rock-salt VN in Fm-3m | r²SCAN+D3 | heat of formation -1.3 eV/atom [experimental value: formation enthalpy -218 kJ/mol (face centred cubic)]
ThSi2 in P6/mmm | r2SCAN meta-GGA | V/N 20 Å³ per atom [experimental value: volume 19.35 Å³/atom (diffraction)]
α-Al2O3 in R-3c, on the r2SCAN structure | evGW0 | calculated energy gap 10.0 eV [experimental value: band gap 8.7 eV (α, single crystal)]
D03 Fe<sub>3</sub>Ga in Fm-3m | revPBE | heat of formation -0.1 eV/atom
Lu5Sn3 in P63/mcm | r²SCAN+D3 | unit-cell edge length a 8.676 angstrom | c-axis length 6.312 angstrom
Zn<sub>3</sub>As<sub>2</sub> in P4<sub>2</sub>/nmc | BEEF-vdW | unit-cell edge length a 8.524 angstrom | c-axis length 12.026 angstrom [experimental value: a = 8.33, c = 11.78 Å]
pyrochlore Nd<sub>2</sub>Zr<sub>2</sub>O<sub>7</sub> | r²SCAN0 (remark: 4f levels left out) | calculated energy gap 6.3 eV
schafarzikite (FeSb<sub>2</sub>O<sub>4</sub>) | HSE06 hybrid DFT (remark: the highest polar mode's) | ν<sub>TO</sub>(Γ) 709 cm⁻¹
xenotime TmPO<sub>4</sub> | rVV10 | shear modulus (isotropic average) 70.1 GPa | E (polycrystalline average) 183 GPa | ν<sub>iso</sub> 0.303 | C11 294 GPa | C12 31.6 GPa | C13 100 GPa [experimental value: Young's modulus 162 GPa (polycrystal, 98% dense), Poisson's ratio 0.303 (polycrystal, 98% dense)]
Ba<sub>2</sub>V<sub>2</sub>Te<sub>2</sub>O<sub>11</sub> in P2<sub>1</sub>/m | RPBE | unit-cell edge length a 7.881 angstrom | b lattice parameter 7.920 angstrom | c-axis length 10.026 angstrom | β angle 94.34 deg
spinel ZnCr2S4 in Fd-3m | rev-vdW-DF2 | heat of formation -0.8 eV/atom
AlB2-type MgB<sub>2</sub> | rVV10 | bulk elastic modulus 147 GPa [experimental value: bulk modulus 151 GPa (X-ray powder diffraction in diamond anvil cell)]
manganese(II) tungstate in P2/c | PBE+U | static ε<sub>r</sub> 17 [experimental value: static permittivity 16.5 (298 K, component 33, at 5 to 500 kHz)]
ThCr2Si2-type LaPd<sub>2</sub>As<sub>2</sub> | BLYP | unit-cell edge length a 4.467 angstrom | c-axis length 10.686 angstrom
La3Si2 in P4/mbm | vdW-DF2 | heat of formation -0.5 eV/atom
Rb4Ge(P2S6)2 in C2/c | r²SCAN+rVV10 | heat of formation -0.8 eV/atom
NaBa4Sb3O12 in Im-3m | B3LYP | ε<sub>∞</sub> 3.81
K<sub>2</sub>B<sub>4</sub>O<sub>7</sub> in P-1 | vdW-DF2 | heat of formation -2.6 eV/atom [experimental value: K2B4O7 (phase not stated): formation enthalpy -796.9 kcal/mol, or -2.658 eV/atom (polycrystal, 298 K, solution calorimetry)]
Ga<sub>4</sub>SnSe<sub>7</sub> in Pc | OFR2 | heat of formation -0.6 eV/atom
Ba2In2Se5 in Pbca | revPBE+D3 | heat of formation -1.3 eV/atom
La<sub>3</sub>CuGeSe<sub>7</sub> in P6<sub>3</sub> | rev-vdW-DF2 | heat of formation -1.4 eV/atom
orthorhombic GdAlO<sub>3</sub> | HSE06 hybrid DFT | unit-cell edge length a 5.313 angstrom | b lattice parameter 7.436 angstrom | c-axis length 5.237 angstrom [experimental value: a = 5.29, b = 7.44, c = 5.25 Å (powder XRD, on the paper's own axes)]
monoclinic CrCl<sub>3</sub> | RPBE | unit-cell edge length a 6.182 angstrom | b lattice parameter 10.707 angstrom | c-axis length 7.449 angstrom | β angle 104.47 deg [experimental value: a = 5.959, b = 10.321, c = 6.114 Å (monoclinic layered, 298 K, single crystal diffraction, on the paper's own axes)]
orthorhombic SiSe<sub>2</sub> | HSE06 hybrid DFT | V/N 37 Å³ per atom [experimental value: volume 28.28 Å³/atom (diffraction)]
Co<sub>2</sub>B in I4/mcm | HSEsol | heat of formation -0.1 eV/atom
cubic BaSnO3 in Pm-3m | PBEsol, Reuss's bound at 300 K, on the crystal relaxed again in that | bulk elastic modulus 143 GPa [experimental value: bulk modulus 146 GPa (cubic, ceramic)]
half-Heusler TiCoSn | rVV10 | heat of formation -0.3 eV/atom
MnGeP<sub>2</sub> chalcopyrite, based on the r2SCAN crystal structure | G0W0 from r²SCAN+U with spin-orbit coupling | calculated energy gap 1.9 eV
double perovskite Cs<sub>2</sub>NaFeCl<sub>6</sub>, structure optimized with r2SCAN+rVV10+U | PBEsol with its own U and V | local spin moment on Fe 4.01 Bohr magnetons [experimental value: ordered moment 3.4 μB (for Fe, 1.5 K, neutron powder diffraction)]
scheelite CaWO<sub>4</sub> | r2SCAN meta-GGA | heat of formation -2.9 eV/atom [experimental value: formation enthalpy -1641 kJ/mol (tetragonal)]
cubic spinel CdCr<sub>2</sub>O<sub>4</sub> | HSE06+D3 | ε<sub>∞</sub> 4.44 [experimental value: electronic permittivity 4.6 (cubic spinel, single crystal, infrared reflectivity fit)]
rock-salt SmTe in Fm-3m, 4f electrons in the valence | r²SCAN+U | bulk elastic modulus 36 GPa [experimental value: bulk modulus 40 GPa (298 K)]